MACE-MPA-0 (machine-learned potential) predicts that Ti2PtNiSi2 in Pmn21 (remark: without LO-TO splitting) has a highest-frequency Γ mode without LO–TO splitting of 389 cm^-1.
GGA-PBEsol predicts that Cd₂Mg₂SeTe₃ in No. 160 (remark: without LO-TO splitting) has a highest-frequency Γ mode without LO–TO splitting of 271 cm^-1.
MACE-MPA-0 (machine-learned potential) gives HfNi₆Al in No. 187 (remark: without LO-TO splitting) a highest-frequency Γ mode without LO–TO splitting of 267 cm^-1.
GGA-PBEsol gives MgHgSi₂P₄ in No. 82 (remark: without LO-TO splitting) a highest-frequency Γ mode without LO–TO splitting of 477 cm^-1.
GGA-PBEsol predicts that Ga3NPSb in P3m1 (+1.5% shear strain between [0001] and [11-20]) (remark: without LO-TO splitting) has a highest-frequency Γ mode without LO–TO splitting of 558 cm^-1.
SevenNet-l3i5+D3(BJ) (machine-learned potential) predicts that stannite Cu₂HgSnSe₄ in No. 121 (+1.5% strain along [110], no Poisson relaxation) (remark: without LO-TO splitting) has a highest-frequency Γ mode without LO–TO splitting of 218 cm^-1.
r²SCAN predicts that Au₂Ag₈InSb in No. 12 (under 5 GPa) (remark: without LO-TO splitting) has a highest-frequency Γ mode without LO–TO splitting of 172 cm^-1.
MACE-MPA-0 (machine-learned potential) predicts that wurtzite ZnTe in P63mc (+2% biaxial strain in the (11-20) plane) (remark: without LO-TO splitting) has a highest-frequency Γ mode without LO–TO splitting of 161 cm^-1. When unstrained ZnTe (zinc blende, F-43m) is measured, the highest zone-centre phonon is 177 cm⁻¹ (single crystal, 300 K, off-resonance Raman).
GGA-PBEsol gives HgZn₅S₃Se₃ in No. 156 (remark: without LO-TO splitting) a highest-frequency Γ mode without LO–TO splitting of 329 cm^-1.
MACE-MPA-0 (machine-learned potential) predicts that ditantalum silicide (Ta₂Si) in No. 140 (+1.2% strain applied along the [100] axis) (remark: without LO-TO splitting) has a highest-frequency Γ mode without LO–TO splitting of 372 cm^-1.
SevenNet-0 (machine-learned potential) gives La₂Ru₃Pt in No. 166 (remark: without LO-TO splitting) a highest-frequency Γ mode without LO–TO splitting of 209 cm^-1.
GGA-PBEsol predicts that stannite CuZn₂InS₄ in No. 121 (+2.4% strain applied along the [110] axis) (remark: without LO-TO splitting) has a highest-frequency Γ mode without LO–TO splitting of 330 cm^-1.
GGA-PBEsol gives TiCuAl₂ in No. 225 (remark: without LO-TO splitting) a highest-frequency Γ mode without LO–TO splitting of 332 cm^-1.
MACE-MPA-0 (machine-learned potential) predicts that La₂MnCoSi₆ in No. 38 (biaxial ε_∥ = -2.25%, (001) plane) (remark: without LO-TO splitting) has a highest-frequency Γ mode without LO–TO splitting of 350 cm^-1.
HSE gives InAl5P3Sb3 in P3m1 (remark: without LO-TO splitting) a highest-frequency Γ mode without LO–TO splitting of 445 cm^-1.
HSE03 predicts that SnZrSiGeO₇ in No. 1 (remark: without LO-TO splitting) has a highest-frequency Γ mode without LO–TO splitting of 962 cm^-1.
HSE predicts that dihafnium silicide (Hf₂Si) in No. 140 (+1% strain applied along the [110] axis) (remark: without LO-TO splitting) has a highest-frequency Γ mode without LO–TO splitting of 346 cm^-1.
GFN1-xTB (tight binding) gives PbSi₃CGe₃ in No. 25 (remark: without LO-TO splitting) a highest-frequency Γ mode without LO–TO splitting of 732 cm^-1.
r²SCAN gives RbCO₃ in No. 167 (biaxial ε_∥ = -2.4%, (11-20) plane) (remark: doubtful: the result may have an error that comes from the set-up or the analysis; without LO-TO splitting) a highest-frequency Γ mode without LO–TO splitting of 1445 cm^-1.
PET-MAD-S 1.6 (machine-learned potential) predicts that Ag4AuSn in C2 (remark: without LO-TO splitting) has a highest-frequency Γ mode without LO–TO splitting of 151 cm^-1.
GGA-PBEsol gives SrPbCdO₂ICl in No. 8 (at the lattice parameters of CaPbCdO₂ICl) (remark: without LO-TO splitting) a highest-frequency Γ mode without LO–TO splitting of 489 cm^-1.
MACE-MPA-0 (machine-learned potential) predicts that LiTiNO in No. 187 (remark: without LO-TO splitting) has a highest-frequency Γ mode without LO–TO splitting of 537 cm^-1.
r²SCAN predicts that ScBi2SbS6 in P1 (+1.2% uniaxial strain along [001]) (remark: without LO-TO splitting) has a highest-frequency Γ mode without LO–TO splitting of 355 cm^-1.
r²SCAN predicts that NbMo in No. 74 (remark: without LO-TO splitting) has a highest-frequency Γ mode without LO–TO splitting of 252 cm^-1.